When NaCl-type SeY (0.5 GPa) is calculated with SCAN, the density of states N(E) averaged over approximately E$_{F}$ ± 0.2 eV is 0.489 states/eV per atom and the mean carrier speed at the Fermi energy is 8.639 10⁵ m/s.
When hexagonal Ir$_{6}$NbW (P$\bar{6}$m2) (uniaxially strained by -1% along [0001]) is calculated with optB86b-vdW, the density of states N(E) averaged over approximately E$_{F}$ ± 0.2 eV is 0.439 states/eV per atom.
We ran mBJ on rhombohedral In$_{2}$N$_{5}$Sc$_{2}$Y (R3m) ((0001) biaxial strain, ε = +3%) and found that its hole effective mass m$_{h}$* harmonically averaged over directions is 0.780 m_e.
We ran DFT-PBEsol on wurtzite AsGa and found that its calculated band-gap energy is 0.38 eV. Experimentally, AsGa (phase not stated) has a band gap of 1.43 eV (low-temperature grown).
We ran SCAN on tetragonal NNbTa (P4/nmm) and found that its density of states N(E) averaged over approximately E$_{F}$ ± 0.2 eV is 0.522 states/eV per atom.
We ran PET-OMat-S (machine-learned potential) on Mn4SiGe3 (R3) (remark: without LO-TO splitting) and found that its ω$_{max}$(Γ) is 378 cm-1.
We ran SCAN on triclinic ordered Hf$_{0.75}$Zr$_{0.25}$O$_{2}$ (P1) ((001) biaxial strain, ε = -0.75%) and found that its hole effective mass m$_{h}$* harmonically averaged over directions is 1.967 m_e.
We ran DFT-PBEsol on cubic ordered In$_{0.75}$Ga$_{0.25}$ (Fm$\bar{3}$m) and found that its a-axis lattice constant is 7.256 angstrom, its mass density is 7.202 g/cc and its avg. NN distance r$_{NN}$ is 3.142 angstrom.
When hexagonal HfMo$_{2}$N$_{3}$ (P$\bar{6}$m2) is calculated with SevenNet-l3i5 (machine-learned potential), the formation energy from the elements is -0.73 eV/atom.
When hexagonal B$_{2}$Ta is calculated with SCAN, the density of states N(E) averaged over approximately E$_{F}$ ± 0.2 eV is 0.307 states/eV per atom and the mean carrier speed at the Fermi energy is 9.332 10⁵ m/s.
When hexagonal MoN$_{2}$Zr (P$\bar{6}$m2) ((0001) biaxial strain, ε = -0.5%) is calculated with vdW-DF-cx, the density of states N(E) averaged over approximately E$_{F}$ ± 0.2 eV is 0.380 states/eV per atom, the mean carrier speed at the Fermi energy is 4.498 10⁵ m/s, the E(ε) − E(0) is 1.121 meV per atom and the avg. in-plane stress (+ = tension) is -2.959 GPa.
We ran PET-MAD-S 1.6 (machine-learned potential) on AlSn2VO8 (I-4) and found that its atomic volume is 10.3 Å³/atom.
We ran DFT-PBE on CaCoO2 (P4/mmm) (-0.8% uniaxial strain along [100]) and found that its atomic volume is 11.8 Å³/atom.
We ran DFT-PBE on rhombohedral AlCdInO$_{4}$ (R3m) and found that its elastic stiffness coefficient c$_{13}$ is 114.9 GPa, its elastic stiffness coefficient c$_{33}$ is 267.2 GPa, its elastic stiffness coefficient c$_{44}$ is 26.84 GPa, its Poisson's ratio (Hill) is 0.377, its longitudinal sound speed in the polycrystalline material is 5.799 km s⁻¹ and its S-wave velocity of the polycrystalline material is 2.581 km s⁻¹.
When half-Heusler CoSbTi (F$\bar{4}$3m) (2 GPa) is calculated with r2SCAN+rVV10, the atomic volume is 16.4 Å³/atom.
When cubic CdGa$_{4}$O$_{8}$Zn (F$\bar{4}$3m) (2.5 GPa) is calculated with HSE06@PBE, the calculated direct gap E$_{g}$,dir is 3.696 eV.
We ran DFT (LDA) on trigonal AsIn$_{3}$NSb (P3m1) ((0001) biaxial strain, ε = +1.6%) and found that its density of states N(E) averaged over approximately E$_{F}$ ± 0.4 eV is 0.151 states/eV per atom.
When tetragonal CrO$_{7}$ReSr$_{3}$ (I4mm) is calculated with PBE+U, the atomic volume is 13.5 Å³/atom.
When monoclinic Al$_{2}$GaInN$_{4}$ (Cm) (uniaxially strained by -2.4% along [010]) is calculated with DFT-PBEsol (remark: without LO-TO splitting), the ω$_{max}$(Γ) is 727 cm-1.
When orthorhombic O$_{6}$SnSrZr$_{2}$ (Pmm2) is calculated with WC, the atomic volume is 14.2 Å³/atom.
We ran PET-OMAD-S (machine-learned potential) on rhombohedral F$_{3}$In (R$\bar{3}$c) (4 GPa) and found that its atomic volume is 13.2 Å³/atom. When F3In (R-3c) at ambient pressure is measured, the volume is 15.19 Å³/atom (diffraction).
When AlBNSb (R3m) is calculated with vdW-DF-C09, the density of states N(E) averaged over approximately E$_{F}$ ± 0.2 eV is 0.136 states/eV per atom.
We ran DFT (r2SCAN) on an ultrathin sheet of Fe$_{2}$PSbSe$_{6}$ and found that its calculated band-gap energy is 0.56 eV.
When tetragonal Fe$_{2}$Si$_{2}$Y (I4/mmm) (in the Fe$_{2}$ZrSi$_{2}$ lattice) is calculated with DFT-PBEsol, the avg. NN distance r$_{NN}$ is 2.352 angstrom and the avg. NN distance at the Y site (16 neighbors) is 2.974 angstrom.